First-principles data

C2Cl4N3P in Cmcm, P = 2 GPa by LC-ωPBE => calculated smallest direct gap 10.81 eV
N (nitrogen) in Immm, P = 1.5 GPa by DD-r2SCANH => calculated smallest direct gap 13.96 eV [experiment: N2 (Pa-3): optical gap 8.5 eV (film, 6 K, VUV absorption)]